DFT results

Formula	Symmetry	System	observed	Theory	Remark	Result
Pb5Si4C3	Pm	at 2 GPa	-	HSE06	-	calculated energy gap 0.00 eV
ordered Ga0.6Al0.4As	I-4m2, tetragonal	-1.5% uniaxial strain parallel to [100]	-	GFN1-xTB (tight binding)	-	average volume per atom 22.9 A^3/atom
Bi2PrLi3	P-3m1, trigonal	-	volume 23.38 Å³/atom (200 K, diffraction)	PBEsol	-	average volume per atom 23.0 A^3/atom
Ni2RhFe5	I4/mmm, tetragonal	-	-	MACE-MPA-0 (machine-learned potential)	-	Voigt–Reuss–Hill shear modulus 56.89 GPa; E_Hill 152.3 GPa; second-order elastic constant C11 260.5 GPa; second-order elastic constant C12 52.51 GPa; second-order elastic constant C13 148.2 GPa; second-order elastic constant C33 217.6 GPa
Ge2Si7C	Imm2, orthorhombic	-	-	r²SCAN	-	cell length a 3.715 angstrom; unit cell dimension b 3.753 angstrom; c 26.50 angstrom; density ρ 3.181 g/cm3; mean nearest-neighbour distance 2.260 angstrom; shortest Ge nearest-neighbour distance 2.175 angstrom
sodium zinc antimonide	P4/nmm, tetragonal	-1.5% biaxial strain parallel to (001)	-	MACE-MPA-0 (machine-learned potential)	-	energy relative to the unstrained structure 1.984 meV/atom; avg. in-plane stress (+ = tension) -0.844 GPa
C5H13Cl3N2Zn	P21, monoclinic	at 4 gigapascals	-	rVV10	-	effective mass of electrons 1.33 m_0
Mg6Pd8SbAs	P2/m	+1% biaxial strain in the (001) plane	-	r²SCAN	-	cell length a 7.846 angstrom; unit cell dimension b 4.534 angstrom; c 7.753 angstrom; density ρ 7.653 g/cm3; mean nearest-neighbour distance 2.705 angstrom; shortest As nearest-neighbour distance 2.663 angstrom
B8 aluminium phosphide	-	-2.25% biaxial strain parallel to (11-20)	-	MS2	-	D(E) averaged from about 0.2 eV below to about 0.2 eV above EF 0.092 states/eV per atom
Au2Pd6Re	C2/m, monoclinic	under biaxial strain of +1% in the (010) plane, other dimensions fixed	-	AM05	-	D(E) averaged from about 0.2 eV below to about 0.2 eV above EF 1.154 states/eV per atom
Al3GaMg2O8	R3m, rhombohedral	-2.4% biaxial strain parallel to (10-10)	-	PBEsol	doubtful	hole eff. mass (directional harmonic avg.) 3.005 m_0
Na3TaSe4	I-42m	on the lattice of Na3TaS4	-	SCAN+rVV10	-	calculated energy gap 2.60 eV
AgPd2Sb	P4/mmm, tetragonal	-	-	PBEsol	-	density ρ 10.98 g/cm3; mean nearest-neighbour distance 2.792 angstrom; cell length a 4.477 angstrom; c 3.337 angstrom; ⟨dNN⟩ (Sb site, 12-fold coordination) 2.917 angstrom
HgAg3Ti4Zr4	I4mm, tetragonal	-	-	r2SCAN+SOC	-	average volume per atom 19.4 A^3/atom
MnFeCo6Ga4	I4/mmm	-	-	PBEsol+DMFT	-	largest persistent d-electron local moment in the paramagnet 3.342 Bohr magnetons; max. instantaneous d moment 3.546 Bohr magnetons
Hg2Pb2SeTe3	P-4m2, tetragonal	-	-	PET-OMAD-S (machine-learned potential)	-	heat of formation -0.11 eV atom⁻¹